First-principles data

Cu2NBr in P-4m2 / PBE / DOS near E_F (about ±0.2 eV): 0.587 states/eV per atom / Fermi-surface average of v_F: 4.367 10⁵ m/s
RhRu in R-3m / revTPSS (remark: doubtful: the average over energy may be far from the value at the Fermi level itself, and can even change the other way) / DOS near E_F (about ±0.2 eV): 0.999 states/eV per atom
TiSrSi2 in Pmc2_1, at 4 GPa / PW91 / DOS near E_F (about ±0.2 eV): 0.814 states/eV per atom
Al2NiRu in Cmmm / PBE / DOS near E_F (about ±0.2 eV): 0.242 states/eV per atom
Ni2MgSi in P6_3/mmc / vdW-DF-cx / DOS near E_F (about ±0.2 eV): 0.533 states/eV per atom
GdPt3 in Pm-3m, on the lattice of GdIr3 / LDA / DOS near E_F (about ±0.2 eV): 0.620 states/eV per atom / Fermi-surface average of v_F: 4.385 10⁵ m/s / spin polarization P close to the Fermi level: -2.36 % / highest spin moment of any atom: 6.971 μB
TaVH in Cm / LDA / DOS near E_F (about ±0.2 eV): 0.615 states/eV per atom / Fermi-surface average of v_F: 4.529 10⁵ m/s
Nb4AsP3 in C2, (001) plane strained biaxially by +2.4% / revTPSS / DOS near E_F (about ±0.2 eV): 0.149 states/eV per atom
NiPt3GeSi3 in Pm, shear strain of +1.5% between the [001] and [010] directions / PBEsol / DOS near E_F (about ±0.2 eV): 0.281 states/eV per atom / E_strain: 0.848 meV atom⁻¹ / shearing stress: 1.238 GPa
Re4Y2SiGeC2 in Amm2, at 12 GPa / optB88-vdW / DOS near E_F (about ±0.2 eV): 0.480 states/eV per atom
NbTiCN in P4/mmm / PBEsol / DOS near E_F (about ±0.2 eV): 0.364 states/eV per atom / Fermi-surface average of v_F: 7.508 10⁵ m/s / VRH shear modulus G: 199.4 GPa / Hill-averaged Young's modulus: 491.8 GPa / C11: 556.0 GPa / C12: 235.8 GPa; vs observed: NbTiCN (alloy, Fm-3m): Young's modulus 460 GPa (sound velocity)
AlB2-type HfB2 in P6/mmm, +1.6% uniaxial strain along [0001] / optB88-vdW / DOS near E_F (about ±0.2 eV): 0.102 states/eV per atom / E_strain: 2.987 meV atom⁻¹ / stress along the uniaxial loading direction (positive for tension): 6.020 GPa